formula; symmetry; functional; result; experimental value
Zn3V2O8; Cmce; r2SCAN meta-GGA; largest eigenvalue of κ_lat (r2SCAN, phonon BTE, T = 300 K) 3.81 W m⁻¹ K⁻¹; -
Li3MgGe; R3m; G₀W₀@r2SCAN; "G0W0 electron lifetime at 2 eV 8.2 fs; G0W0 electron inelastic scattering length at 2 eV 5.8 nm; G0W0 electron inelastic scattering length at 5 eV 1.5 nm; G0W0 hole lifetime at 2 eV 6.2 fs; inelastic mean free path (IMFP) of 2 eV holes from G₀W₀ 3.2 nm"; -
wurtzite indium phosphide; -; HSE06+D3; V/N 24.8 A^3/atom; InP (F-43m): volume = 25.03 Å³/atom (diffraction)
Ag2SiP2; I-42d; r2SCAN, without spin-orbit coupling, at 300 K; "m*_DOS,e 0.36 m_e; hole DOS mass 0.29 m_e"; -